Computed values

- hexagonal EuGaPb in P6<sub>3</sub>/mmc: DFT (r2SCAN) (remark: doubtful) N(E) within ~0.4 eV of E<sub>F</sub> 1.342 states/eV per atom
- tetragonal Y<sub>6</sub>Al<sub>3</sub>O<sub>2</sub> in I4/mmm, lattice fixed to that of Y<sub>6</sub>In<sub>3</sub>O<sub>2</sub>: AM05 N(E) within ~0.4 eV of E<sub>F</sub> 0.639 states/eV per atom
- Ta2WN3 in P3: DFT (r2SCAN) N(E) within ~0.4 eV of E<sub>F</sub> 0.398 states/eV per atom
- trigonal Sn<sub>5</sub>S<sub>6</sub>Te<sub>4</sub> in P3m1, +1.6% (0001) biaxial strain: vdW-DF-C09 N(E) within ~0.4 eV of E<sub>F</sub> 0.275 states/eV per atom
- TiRuBi2O8 in Amm2: DFT (r2SCAN) N(E) within ~0.4 eV of E<sub>F</sub> 0.369 states/eV per atom
- hexagonal Ni<sub>3</sub>AuSn<sub>2</sub> in P6<sub>3</sub>/mmc, under biaxial strain of +1.5% in the (0001) plane, other dimensions fixed: DFT (r2SCAN) N(E) within ~0.4 eV of E<sub>F</sub> 0.533 states/eV per atom, E(ε) − E(0) 7.135 meV/atom, mean in-plane stress (negative in compression) 4.594 GPa
- trigonal TiWMn<sub>4</sub> in P-3m1: DFT (r2SCAN) N(E) within ~0.4 eV of E<sub>F</sub> 1.227 states/eV per atom
- Cr10FeCo in I4/mmm: DFT (r2SCAN) (remark: doubtful) N(E) within ~0.4 eV of E<sub>F</sub> 0.587 states/eV per atom, near-E<sub>F</sub> spin polarization 66.81 %, largest local magnetic moment (spin contribution) 2.055 μB
- Ni2B in Immm, at 4 GPa: r²SCAN-L N(E) within ~0.4 eV of E<sub>F</sub> 0.418 states/eV per atom
- monoclinic Ni<sub>2</sub>Cu<sub>4</sub>SnBi<sub>7</sub> in Pm: AM05 N(E) within ~0.4 eV of E<sub>F</sub> 0.451 states/eV per atom
- tetragonal Pd<sub>12</sub>In<sub>2</sub>AlGa in I4/mmm: DFT (r2SCAN) N(E) within ~0.4 eV of E<sub>F</sub> 0.711 states/eV per atom
- Sn3Si5C6Ge2 in P3m1, -0.8% biaxial strain in the (0001) plane: r²SCAN+rVV10 N(E) within ~0.4 eV of E<sub>F</sub> 0.134 states/eV per atom, E(ε) − E(0) 1.740 meV/atom, mean in-plane stress (negative in compression) -2.273 GPa
- orthorhombic Pt<sub>2</sub>Ag<sub>5</sub>Au<sub>5</sub> in Pmmm, uniaxial [010] strain of -1%: DFT (PBEsol) N(E) within ~0.4 eV of E<sub>F</sub> 0.384 states/eV per atom, E(ε) − E(0) 0.501 meV/atom, tension-positive uniaxial stress -0.850 GPa
- cubic CrZn<sub>3</sub>Se<sub>4</sub> in P-43m, AFM, alternating (111) planes: DFT (r2SCAN) N(E) within ~0.4 eV of E<sub>F</sub> 0.438 states/eV per atom, largest local magnetic moment (spin contribution) 3.655 μB
- tetragonal Pb<sub>3</sub>Hg<sub>3</sub>S<sub>2</sub>Te<sub>4</sub> in P4mm: DFT (PBEsol) N(E) within ~0.4 eV of E<sub>F</sub> 0.401 states/eV per atom
- tetragonal Mg<sub>3</sub>NbIr<sub>4</sub> in P4/mmm: hybrid DFT (HSE06) N(E) within ~0.4 eV of E<sub>F</sub> 0.215 states/eV per atom
- monoclinic SnPbGe<sub>2</sub> in Cc: DFT (PBEsol) N(E) within ~0.4 eV of E<sub>F</sub> 0.149 states/eV per atom, relative energy E<sub>rel</sub> (reference: Pmc21 ordering) 1.647 meV/atom
- monoclinic Y<sub>6</sub>N<sub>5</sub>F in C2/m, +2% (001) biaxial strain: rMS-RPBEl N(E) within ~0.4 eV of E<sub>F</sub> 0.211 states/eV per atom
- monoclinic NiIr<sub>2</sub>Cu<sub>21</sub> in P2/m: hybrid DFT (HSE06) N(E) within ~0.4 eV of E<sub>F</sub> 0.352 states/eV per atom
- monoclinic HfZr<sub>2</sub>PdNi<sub>3</sub>Sb<sub>4</sub> in Pm: r²SCAN-L N(E) within ~0.4 eV of E<sub>F</sub> 0.473 states/eV per atom
- UPd2Si2 in No. 139, +3.6% biaxial strain parallel to (001): DFT (r2SCAN) (remark: doubtful: the cells may be in different spin or electronic states, so their differences needn't come from the stated change) N(E) within ~0.4 eV of E<sub>F</sub> 0.570 states/eV per atom, largest local magnetic moment (spin contribution) 2.476 μB, E(ε) − E(0) -21.25 meV/atom, mean in-plane stress (negative in compression) 2.133 GPa [observed: UPd2Si2 (I4/mmm): ordered moment 2.2 μB (for U, give or take 0.1, at 5 K, by neutron diffraction, on a single crystal)]
- monoclinic MnFe<sub>4</sub>Pt<sub>2</sub>Ni in P2/m, P2/m ordering: DFT (r2SCAN) N(E) within ~0.4 eV of E<sub>F</sub> 0.621 states/eV per atom, near-E<sub>F</sub> spin polarization -53.80 %, largest local magnetic moment (spin contribution) 3.823 μB, relative energy E<sub>rel</sub> (reference: Pmmm ordering) 7.057 meV/atom
- monoclinic Ca<sub>2</sub>Ag<sub>2</sub>MnNi<sub>7</sub> in Pm: DFT (PBEsol) N(E) within ~0.4 eV of E<sub>F</sub> 0.982 states/eV per atom, near-E<sub>F</sub> spin polarization 5.97 %, largest local magnetic moment (spin contribution) 3.256 μB
- Ag7Cu2Sn3 in P3m1: DFT (r2SCAN) N(E) within ~0.4 eV of E<sub>F</sub> 0.307 states/eV per atom